Within HSE12, tetragonal PtPd2Fe in P4/mmm is found to have a theoretical E_gap of 0.00 eV.
monoclinic ordered PbGe0.25Sn0.75 in P2 was studied in r2SCAN, where its theoretical E_gap equals 0.00 eV.
AgAlS2 in P3m1 (+1.5% biaxial strain in the (11-20) plane, other dimensions held) was studied in HSE06, where its theoretical E_gap equals 2.87 eV. In the lab, unstrained AgAlS2 (I-42d) shows a band gap of 3.13 eV (single crystal, room-temperature gap).
rhombohedral Al3RhHf2 in R-3m was studied in M06-SX, where its theoretical E_gap equals 0.00 eV.